Crystal, Space group, Case, measured, Theory, Result
TiPdCu2 intermetallic, Pmmn, -, -, PBEsol, heat of formation -0.33 eV atom⁻¹
Cu2SiS3, Cmc2_1, ε_biax = -2% in the (001) plane, unstrained Cu2SiS3 (Cc): band gap 2.56 eV (powder), HSE06, calculated min. direct gap 2.564 eV; strain-induced change in total energy 7.227 meV per atom; average of the two in-plane principal stresses (tension taken as positive) -3.328 GPa
KZnP, P4/nmm, -, -, HSE06, calculated electronic band gap 1.00 eV
InGaAl2N4, I-4, -1.5% biaxial strain in the (001) plane, -, r2SCAN, perpendicular strain ε⊥ along the (001) normal 1.675 %